Calculated properties

When the (11-20) surface of ZnSiN2 (P3m1) (9.2 Å film) is calculated with HSE06@PBE, the electron affinity is 3.74 eV.
When Na2LiGaAs2 (Cmce) is calculated with HSE06@PBE, the calculated widest gap near the Fermi level is 1.283 eV and the calculated gap between filled and empty levels is 1.283 eV.
When Al2InGa9N12 (P31m) is calculated with GFN1-xTB (tight binding), the shear modulus (Hill average) is 47.73 GPa, the Young's modulus (Hill average) is 122.0 GPa, the highest zone-centre vibration of the computed cell is 542.3 cm⁻¹, the energy of mixing from InGa3N4 and AlGa3N4 in the P3m1 structure is -25.43 meV/atom, the Poisson's ratio (Hill average) is 0.279 and the Vickers hardness (empirical estimate) is 7.207 GPa.
We ran r²SCAN on the (0001) surface of Fe3Sn (P6_3/mmc) (8.5 Å thick film) and found that its net magnetic moment is 1.95 μB/atom.
We ran WC on the (11-20) surface of Cd2PCl (R3m) (10.8 Å film) and found that its ionization energy is 4.93 eV.
We ran PBE on CrAl3O6 (R3) and found that its largest spin moment on one atom is 2.800 μB.
When a free-standing 2D crystal of BiSbTe3 (P2_1/m) (1-layer slab) is calculated with PBEsol+D3, the hole mass (harmonic mean over directions) is 0.672 m_e.
When a neutral titanium-site vacancy (V_Ti) (site 1 of 2) in Ti5SiN8 (I-4) (28-atom supercell, elemental reference states) is calculated with PET-OMat-S (machine-learned potential), the formation energy is 10.50 eV.
When the (110) surface of ScGaAl2N4 (P4mm) (6.4 Å thick film) is calculated with PBE, the mean distance to the nearest neighbour is 2.021 Å, the distance between the film's outermost nuclei is 4.503 Å and the shortest distance between two atoms is 1.948 Å.
We ran PBEsol on CuCrS2 (R3m) and found that its lattice constant a is 3.460 Å, its lattice constant c is 18.10 Å, its density is 4.768 g/cm³, its mean distance to the nearest neighbour is 2.257 Å and its shortest distance between two atoms is 2.176 Å. Measurements on it find a = 3.48, c = 18.697 Å (synchrotron powder diffraction).
When a free-standing 2D crystal of GeO (P4/nmm) (3L) is calculated with rev-vdW-DF2, the electron affinity is 3.79 eV.
When the (11-20) surface of ordered Mg0.5Zn0.5Se (P3m1) (4.1 Å thick film) is calculated with AM05, the surface energy is 0.34 J/m2.
When nitrogen replacing oxygen (N_O) (next to 1 Mg and 3 Mo) in majindeite (Mg2Mo3O8) (1 in every 16 substituted) is calculated with RPBE (remark: doubtful: the cell's symmetry or starting geometry may have kept it from a lower structure), the density of states within about 0.4 eV of the Fermi level is 0.205 states/eV per atom.
When a sheet of HfSnN2Cl2 is calculated with BLYP, the electron affinity is 5.60 eV.
We ran PBEsol on the (11-20) surface of VSiC2 (P3m1) (6.2 Å film) and found that its mean distance to the nearest neighbour is 1.847 Å, its distance between the film's outermost nuclei is 4.832 Å and its shortest distance between two atoms is 1.795 Å.
When the (010) surface of ordered Mg0.4Zn0.6Te (R3m) (4.4 Å thick film) is calculated with HSE06+D3(BJ)-ATM, the ionization energy is 6.13 eV.
We ran PBEsol on Ga2Al6SiN7 (Pm) (far pair) and found that its shortest distance between the two Si atoms is 4.635 Å.
When the (010) surface of MnFeCo2 (Imm2) (8.0 Å film) is calculated with PBE, the work function is 4.45 eV.
We ran MACE-MPA-0 (machine-learned potential) on the (100) surface of TiNiGe2 (Pmn2_1) (5.8 Å thick film) and found that its surface energy is 1.21 J/m2.
We ran SevenNet-0 (machine-learned potential) on ordered Al1.5Ga0.5O3 (R3) and found that its volume is 9.1 Å³/atom.
When the (0001) surface of NiSi2 (P-3m1) (10.6 Å thick film) is calculated with revPBE (remark: doubtful: it includes the strain energy of another functional's geometry), the surface energy is 1.25 J/m2.
We ran rSCAN on Nb2CSn MAX phase and found that its density of states within about 0.4 eV of the Fermi level is 0.463 states/eV per atom.
When a neutral Mg-on-Zn antisite in MgHgZnTe3 (P3m1) (24-atom cell) is calculated with PBEsol, the calculated widest gap near the Fermi level is 0.469 eV and the calculated gap between filled and empty levels is 0.469 eV.
We ran PBE on a slab model of the (11-20) surface of Sr2NF (thickness ≈ 8 Å, indexed as {110} in the underlying cubic cell) and found that its lattice constant a is 6.564 Å, its lattice constant b is 6.611 Å, its mean distance to the nearest neighbour is 2.445 Å and its height between the outermost atoms is 5.597 Å.